crystal & space group & case & functional & result & lab value \\
\hline
CdCo15(CO3)16 & R-3 & - & r2SCAN+U & formation energy -1.52 eV per atom & - \\
ordered In$_{0.25}$Al$_{0.75}$P & P$\bar{4}$3m & vanadium at the indium position & the study of a defect (r2SCAN, against HSE06's band edges) & defect's formation energy in mid-gap, under the growth that favours it 1.52 eV & - \\
rock-salt lead monotelluride & - & - & HSE06 & volume 34.7 Å³ per atom & volume = 33.36 Å³/atom (120 K, diffraction) \\
Ca$_4$MgAl$_2$Si$_3$O$_{14}$ & P1 & - & HSE06 & calculated band gap 6.03 eV & - \\
La$_2$ZnGaC$_2$ & Cm & - & r2SCAN & formation energy -0.46 eV per atom & - \\
In$_5$Bi$_2$Te & I4/mcm & - & r2SCAN+rVV10 & volume 28.5 Å³ per atom & - \\
Gd$_5$Pt$_2$Sb & I4/mcm & - & r2SCAN & bulk modulus 59 GPa & - \\
YNi7O12 & Im-3 & - & r2SCAN & largest atomic moment 0.92 μB; magnetisation 0.45 T; size of the spin polarisation at Fermi level 78 %; lead of parallel spins over the best other order 7 meV per magnetic atom & - \\